{"formula": "monoclinic CsUOBr4", "sg": "C2/m", "xc": "r²SCAN+rVV10", "maximum spin moment within an atomic sphere [μB]": 0.95}
{"formula": "tetragonal Rb2CuHgF6", "sg": "I4/mmm", "xc": "r²SCAN+U", "maximum spin moment within an atomic sphere [μB]": 0.78}
{"formula": "tetragonal NbTcO4", "sg": "I4_1md", "xc": "DFT-r2SCAN", "maximum spin moment within an atomic sphere [μB]": 1.03, "average spin splitting in the highest 1 eV of occupied states [eV]": 0.105, "average spin splitting in the lowest 1 eV of unoccupied states [eV]": 0.11, "altermagnetic stabilisation energy, min E_other − min E_AM [meV per magnetic atom]": 47}
{"formula": "tetragonal V2MnRh9", "sg": "P4/mmm", "xc": "DFT-r2SCAN", "maximum spin moment within an atomic sphere [μB]": 3.80}
{"formula": "HfMn6Al6", "sg": "Imm2", "xc": "DFT-r2SCAN", "maximum spin moment within an atomic sphere [μB]": 2.96, "altermagnetic stabilisation energy, min E_other − min E_AM [meV per magnetic atom]": -56}
{"formula": "tetragonal LaScIn", "sg": "P4/nmm", "xc": "DFT-r2SCAN", "maximum spin moment within an atomic sphere [μB]": 0.45}
{"formula": "Y2MnPt3Ga4", "sg": "P-4m2", "xc": "DFT-r2SCAN", "maximum spin moment within an atomic sphere [μB]": 3.77}
{"formula": "Ba3Fe2PtO9", "sg": "P-3m1", "xc": "r²SCAN+U", "maximum spin moment within an atomic sphere [μB]": 3.82}
{"formula": "tetragonal Tl2MnGeTe4", "sg": "I-42m", "xc": "r²SCAN+rVV10", "maximum spin moment within an atomic sphere [μB]": 4.37}
{"formula": "Gd4TiO4Te4", "sg": "C2/m", "xc": "DFT-r2SCAN", "maximum spin moment within an atomic sphere [μB]": 6.85}
{"formula": "monoclinic Na4FeSbO6", "sg": "C2", "xc": "r²SCAN+U", "maximum spin moment within an atomic sphere [μB]": 4.03}
{"formula": "rhombohedral Mn3WO6", "sg": "R-3", "xc": "r²SCAN+U", "maximum spin moment within an atomic sphere [μB]": 4.14, "expt.": "Mn3WO6 (Ni3TeO6-type, R3): ordered moment = 4.2 μB (for Mn, 5 K, neutron powder diffraction)"}
{"formula": "tetragonal ScTiSb", "sg": "I4/mmm", "xc": "DFT-r2SCAN", "maximum spin moment within an atomic sphere [μB]": 1.08, "altermagnetic stabilisation energy, min E_other − min E_AM [meV per magnetic atom]": -72}
{"formula": "Mn2RhIr6", "sg": "C2/m", "xc": "DFT-r2SCAN", "maximum spin moment within an atomic sphere [μB]": 3.54}
{"formula": "Tl2CoF4", "sg": "C2/m", "xc": "r²SCAN+U", "maximum spin moment within an atomic sphere [μB]": 2.62}
{"formula": "Li4TiTcO6", "sg": "C2", "xc": "DFT-r2SCAN", "maximum spin moment within an atomic sphere [μB]": 1.68}
{"formula": "tetragonal Cu2NiInS4", "sg": "I-42m", "xc": "DFT-r2SCAN", "maximum spin moment within an atomic sphere [μB]": 1.26}
{"formula": "orthorhombic LiGd4CuO8", "sg": "Cmmm", "xc": "DFT-r2SCAN", "maximum spin moment within an atomic sphere [μB]": 6.85}
{"formula": "triclinic Co2Ru2Ir5", "sg": "P-1", "xc": "DFT-r2SCAN", "maximum spin moment within an atomic sphere [μB]": 1.77}
{"formula": "Mn2Ge", "sg": "Pnma", "xc": "DFT-r2SCAN", "maximum spin moment within an atomic sphere [μB]": 3.77, "average spin splitting in the highest 1 eV of occupied states [eV]": 0.079, "average spin splitting in the lowest 1 eV of unoccupied states [eV]": 0.086, "maximum current spin polarization [%]": 14, "altermagnetic stabilisation energy, min E_other − min E_AM [meV per magnetic atom]": 6.9}
{"formula": "trigonal PbCrReO6", "sg": "P312", "xc": "r²SCAN+U", "maximum spin moment within an atomic sphere [μB]": 2.37}
{"formula": "monoclinic Co5(TeO3)4Cl2", "sg": "C2/c", "xc": "r²SCAN+U+rVV10", "maximum spin moment within an atomic sphere [μB]": 2.58, "altermagnetic stabilisation energy, min E_other − min E_AM [meV per magnetic atom]": -2.0}
{"formula": "cubic Sr3Co4Ge4", "sg": "I-43m", "xc": "DFT-r2SCAN", "maximum spin moment within an atomic sphere [μB]": 1.34, "altermagnetic stabilisation energy, min E_other − min E_AM [meV per magnetic atom]": -68}
{"formula": "Ti3ZnGa2", "sg": "P4/mmm", "xc": "DFT-r2SCAN", "maximum spin moment within an atomic sphere [μB]": 0.83}
{"formula": "monoclinic Zn2FeSbO6", "sg": "P2_1/m", "xc": "r²SCAN+U", "maximum spin moment within an atomic sphere [μB]": 4.02, "altermagnetic stabilisation energy, min E_other − min E_AM [meV per magnetic atom]": -7.2}
{"formula": "hexagonal Ti2IrGa3", "sg": "P6_3/mmc", "xc": "DFT-r2SCAN", "maximum spin moment within an atomic sphere [μB]": 0.49}
{"formula": "NbV2Pd8", "sg": "C2/m", "xc": "DFT-r2SCAN", "maximum spin moment within an atomic sphere [μB]": 1.74}
{"formula": "C2H7CuNO6P2", "sg": "P21/c", "xc": "r²SCAN+rVV10", "maximum spin moment within an atomic sphere [μB]": 0.69, "altermagnetic stabilisation energy, min E_other − min E_AM [meV per magnetic atom]": -0.2}
{"formula": "monoclinic C20H12MnN2O4", "sg": "C2/c", "xc": "r²SCAN+rVV10", "maximum spin moment within an atomic sphere [μB]": 4.12}
{"formula": "monoclinic Sc8Cu2Al", "sg": "C2/m", "xc": "DFT-r2SCAN", "maximum spin moment within an atomic sphere [μB]": 0.21}
{"formula": "triclinic strontium iron tungstate (Sr2FeWO6)", "sg": "P-1", "xc": "r²SCAN+U", "maximum spin moment within an atomic sphere [μB]": 3.48, "expt.": "Sr2FeWO6 (P21/c): ordered moment = 3.86 μB (for Fe, 10 K, neutron powder diffraction)"}
{"formula": "La3Mn2Si2N3", "sg": "I4/mmm", "xc": "DFT-r2SCAN", "maximum spin moment within an atomic sphere [μB]": 2.76}